Simulation summary

* Sr4Zn3Si5 (P-6m2): DFT-r2SCAN modulus of rigidity 38.3 GPa, modulus of elasticity in tension 93.1 GPa, Poisson's coefficient ν 0.21, calculated density 4.02 g/cm3, B 53.6 GPa, universal anisotropy 0.05
* CaAg4Ge2 (Cmmm): DFT-r2SCAN n(Ag 4d) per atom summed over filled states 9.8, occupied Ag 4d band centre relative to EF -4.94 eV, n(Ge 4s) per atom summed over filled states 1.6, occupied Ge 4s band centre relative to EF -8.77 eV, n(Ge 4p) per atom summed over filled states 3.4, occupied Ge 4p band centre relative to EF -2.96 eV
* Ca2PtIn6 (P-3m1): DFT-r2SCAN wavelength of the dip in reflectivity 460 nm, reflectance R(λ_dip) 56 %
* FeRhAu (#63): DFT-r2SCAN average atomic basin volume of iron from Bader analysis 10.1 Å3, average atomic basin volume of rhodium from Bader analysis 16.2 Å3, average atomic basin volume of gold from Bader analysis 18.0 Å3
* Hf2CoRh (P4/mmm): DFT-r2SCAN ħω_p (intraband, unscreened) 5.15 eV, lowest bare plasma energy over all polarisations 4.67 eV, lowest plasmon energy ħω_pl 13.09 eV, fraction of incident sunlight absorbed by an opaque specimen 46 %, fraction of daylight transmitted by a 10-nm-thick film 31 %, hyperbolic window width 0.00 eV
* Rb2LiRuBr6 (#12): DFT-HSE06 theoretical smallest direct band-gap energy Eg,dir 1.96 eV
* LiIn(IO3)4 (#2): DFT-HSE06 theoretical smallest direct band-gap energy Eg,dir 4.68 eV, theoretical band gap with SOC 4.60 eV, theoretical minimum direct band gap with spin-orbit coupling 4.62 eV [experiment: band gap 4.27 eV (optical diffuse reflectance)]
* CuZrS3 (P21/m): DFT-HSE06 theoretical smallest direct band-gap energy Eg,dir 1.00 eV